Computed values

According to r2SCAN+rVV10, NaNbN2 (No. 227) has an E_form of -0.98 eV/atom.
At the r2SCAN level, ErNbO4 (Cmc21) shows an E_form of -3.37 eV/atom.
At the r2SCAN level, LiPtCu6 (P4/mmm) shows an E_form of -0.14 eV/atom.
At the r2SCAN+rVV10 level, Cs4BeSb2 (No. 166) shows an E_form of -0.52 eV/atom.
At the r2SCAN level, K3Si3B2O10Cl (No. 18) shows an E_form of -2.74 eV/atom.
According to r2SCAN+rVV10, thallium(I) tellurite (Tl2TeO3) (No. 147) has an E_form of -0.95 eV/atom.
Experiment gives Nb2N (phase not stated) a formation enthalpy of -59.9 kcal/mol (298 K). At the r2SCAN level, niobium subnitride (Nb2N) (No. 58) shows an E_form of -1.01 eV/atom.
According to r2SCAN, KSrGeF7 (No. 5) has an E_form of -3.29 eV/atom.
According to r2SCAN, Rb12Zr6AsF33 (No. 1) has an E_form of -3.52 eV/atom.
According to r2SCAN+rVV10, KBa(BH4)2 (No. 166) has an E_form of -0.44 eV/atom.
Experiment gives CuZn3 (phase not stated) a formation enthalpy of -33.5 kJ/mol (298 K). According to r2SCAN, CuZn3 (Cmcm) has an E_form of -0.07 eV/atom.
At the PBEsol level, PdGe2 (Pnnm) shows an E_form of -0.29 eV/atom.
According to r2SCAN+rVV10, lithium tetrabromogallate (LiGaBr4) (No. 82) has an E_form of -1.21 eV/atom.
At the r2SCAN level, Na3InCl4 (No. 160) (no spin) shows an E_form of -1.73 eV/atom.
Experiment gives CdTiO3 (R-3) a formation enthalpy of -1231 kJ/mol (298 K, Barin's thermochemical tables). According to r2SCAN, ilmenite cadmium metatitanate (No. 148) has an E_form of -2.55 eV/atom.
At the r2SCAN+rVV10 level, Cs4Sn2Te7 (No. 15) shows an E_form of -0.82 eV/atom.
At the r2SCAN+rVV10 level, rocksalt lanthanum monoxide (No. 225) shows an E_form of -3.13 eV/atom.
At the r2SCAN+rVV10 level, Rb2NaTlBr6 (No. 225) shows an E_form of -1.39 eV/atom.
According to r2SCAN+rVV10, LaCuSi (P63/mmc) has an E_form of -0.67 eV/atom.
At the r2SCAN level, OsRhAs2 (No. 11) shows an E_form of -0.22 eV/atom.
According to r2SCAN+rVV10, Li2PtH4 (No. 139) has an E_form of -0.46 eV/atom.
At the r2SCAN+D4 level, AuIrTe4 (P-3m1) shows an E_form of -0.14 eV/atom.
According to r2SCAN+rVV10, tantalum tetratelluride (TaTe4) (No. 124) has an E_form of -0.28 eV/atom.
At the r2SCAN+rVV10 level, In3I2Cl (No. 63) shows an E_form of -0.67 eV/atom.
According to HSE06, full-Heusler Ba2AuSb has an E_form of -1.04 eV/atom.
At the r2SCAN level, Ac2NiPd (No. 51) shows an E_form of -0.50 eV/atom.
At the r2SCAN+rVV10 level, NaTh2Se6 (No. 25) shows an E_form of -1.62 eV/atom.
At the r2SCAN+rVV10 level, ordered BaGe2.5Si0.5 (No. 38) shows an E_form of -0.38 eV/atom.
At the r2SCAN level, RbK(N3)2 (P4/nbm) shows an E_form of -0.19 eV/atom.
At the r2SCAN+rVV10 level, barium bismuth oxide (BaBiO3) (No. 221) shows an E_form of -2.04 eV/atom.
At the r2SCAN level, RhIr7 (Fm-3m) shows an E_form of -0.01 eV/atom.
According to r2SCAN+rVV10, Cs2Pd2WS4 (No. 21) has an E_form of -0.93 eV/atom.